orthorhombic ZrGeSi2 (space group Cmcm) by DFT (r2SCAN) => average volume per atom 18 Å³/atom
tetragonal TiBaRa2O5 (space group P4/mmm) by DFT (r2SCAN) => ρ_calc 7.56 g/cm3, energy of cohesion 5.68 eV per atom
Sr2TiGeO6 (space group Fm-3m) by DD-r2SCANH with spin-orbit coupling => calculated band gap Eg 5.1 eV
trigonal Cs3Sb2I9 (space group P-3m1) by r2SCAN+rVV10 => average volume per atom 45 Å³/atom; vs experiment: volume = 46.04 Å³/atom (diffraction)
CuGaSe2, doped with 10^19 cm⁻³ Be, grown at 850 °C with anion share 1 and copper share 1 by VASP (PBEsol with hybrid band edges) => log10 of the hole concentration in cm⁻³ 18.37, acceptor binding energy 0.0578 eV, thermodynamic supersaturation -0.430 eV
Ta2CS (space group P63/mmc) by r2SCAN+rVV10 => enthalpy of formation -0.8 eV per atom
V-phase AlSc2Si2 by DFT (r2SCAN) => ρ_calc 3.32 g/cm3, E_hull (compound itself excluded from the hull) -24 meV/atom, N(EF) 0.30 per eV per atom
(101) orthorhombic Sn3CuOs2Nb3 surface (space group Imm2) by DFT (r2SCAN) (remark: may be polar) => γ_surf 1.8 J/m^2
GaSb grown in a hydrogen ambient (10^−1 bar, 700 °C, anion share 1) with Zn at a doping level of 10^19.8 cm⁻³ and given a post-growth anneal at 400 °C by VASP (PBEsol with hybrid band edges) => log10 of the hole concentration in cm⁻³ 19.80, log10 of the solubility limit in cm⁻³ 20.52, thermodynamic supersaturation -0.409 eV
tetragonal Th2Sb (space group I4/mmm) by DFT (PBE) => ρ_calc 10.57 g/cm3, E_hull (compound itself excluded from the hull) 0 meV/atom, energy of cohesion 5.72 eV per atom, N(EF) 0.82 per eV per atom
phosphorus-doped ZnTe containing 10 mol% CdTe, with a dopant concentration of 10^18 cm⁻³, after growth in 10^−1 bar of hydrogen at 650 °C and anion share 0 followed by annealing at 400 °C by VASP (PBEsol) (remark: in holes, at the solubility limit) => log10 of the doping limit in cm⁻³ 19.90
tetragonal Sn4PdRh2Mg2 (space group I-4m2) by DFT (r2SCAN) => average volume per atom 21 Å³/atom